Computed values

1. Na₂LiNbS₄ (P4̄2m): GGA-PBEsol bulk modulus 10 GPa
2. Ag2TiS3 (Cmc21): r²SCAN bulk modulus 45 GPa
3. Cu₂AlGaO₄ (P3̄m1), 1/1 superlattice: PET-MAD-S 1.6 (machine-learned potential) bulk modulus 175 GPa
4. PtCu3 (Cmmm): GGA-PBEsol bulk modulus 196 GPa
5. Pt₂PdAl (P4/mbm): EAM (force field) (remark: doubtful) bulk modulus 229 GPa
6. Na2RbRhCl6 (R3): PET-OMat-S+D3(BJ) (machine-learned potential) bulk modulus 18 GPa
7. BaMgAsBr (P4/nmm): vdW-DF2 bulk modulus 29 GPa
8. Mg2ScWO6 (C2/m): SevenNet-l3i5 (machine-learned potential) bulk modulus 162 GPa
9. MgPtZn (Amm2): GGA-PBEsol bulk modulus 128 GPa
10. Sc₄Mn₅RuSn₂ (C2/m): GGA-PBEsol bulk modulus 125 GPa
11. trigonal BaSi₂ (P3̄m1): GGA-PBEsol bulk modulus 58 GPa [experiment: BaSi2 (Pnma): bulk modulus 27.9 GPa]
12. MgLaNO (P4/mmm): LDA bulk modulus 134 GPa
13. BaZn₃In (I4mm): PET-MAD-S 1.6 (machine-learned potential) bulk modulus 42 GPa
14. CdSbP (I2₁2₁2₁): SevenNet-l3i5 (machine-learned potential) bulk modulus 27 GPa
15. Cd₄SSe₂Te (I4̄2m): GGA-PBEsol bulk modulus 51 GPa
16. AlRh₂NiC (P4/mmm): HSE bulk modulus 245 GPa
17. CdHgZn₂Te₄ (P4̄2m): Stillinger-Weber (force field) bulk modulus 47 GPa
18. Rh4Ni (I4/m): GGA-PBEsol bulk modulus 282 GPa
19. In7P6As (R3m): GGA-PBEsol bulk modulus 65 GPa
20. RuPdSi₂ (Pmc2₁): GGA-PBEsol bulk modulus 205 GPa
21. Ga₃Al₅As₄Sb₄ (R3m): PET-OMAD-S (machine-learned potential) bulk modulus 56 GPa
22. Nb₄Ni (C2/m): GGA-PBEsol bulk modulus 184 GPa
23. Ti₄Ga₃Hg (I4/mmm): GGA-PBEsol bulk modulus 129 GPa
24. SrRuSi₃ (I4mm): GGA-PBEsol bulk modulus 107 GPa
25. InGaAlBAs4 (I-4): GGA-PBEsol bulk modulus 78 GPa
26. MgTaNi2 (Fm-3m): r²SCAN bulk modulus 170 GPa
27. Ta₂V₂CN (P3̄m1): GGA-PBEsol bulk modulus 254 GPa
28. Ti₄B₃C (Cm): SevenNet-l3i5 (machine-learned potential) bulk modulus 215 GPa
29. LuGaSe₂ (Pm): MACE-MPA-0 (machine-learned potential) (remark: doubtful) bulk modulus 63 GPa
30. IrNiGeSi (Pmc2₁): SevenNet-0 (machine-learned potential) (remark: doubtful: it relaxed to a cell whose proportions differ from the given one's by over 8%) bulk modulus 161 GPa
31. Cd₄S₃Te (Pm): Stillinger-Weber (force field) bulk modulus 56 GPa
32. Ir₃Zn (Cmmm): HSE bulk modulus 307 GPa